Task: estimate the DFT-PBEsol result for Cu2CoSnS4 (space group Fmm2) (+2% uniaxial strain along [001]).
Answer: first-shell Co bond distance (max.) 2.216 Å and average transverse strain -0.749 %

Task: estimate the DFT-PBE result for NbTaLi2S6 (space group R3) (biaxial ε∥ = -1%, (0001) plane).
Answer: out-of-plane strain normal to (0001) 0.731 %

Task: estimate the DFT-PBEsol result for wurtzite beryllium telluride (space group P6_3mc) (remark: without LO-TO splitting).
Answer: maximum zone-center phonon frequency (no LO-TO splitting) 510 1/cm
In the lab, BeTe (F-43m) shows a highest zone-centre phonon of 461 cm⁻¹ (film, Raman scattering).

Q: What does MACE-MPA-0+D3(BJ) (machine-learned potential) give for CaSO4 (space group F-43m) (+1% uniaxial strain along [001])?
A: The mean atomic volume is 25 Å3/atom.
As measured, unstrained CaSO4 (Cmcm) has a volume of 12.73 Å³/atom (diffraction).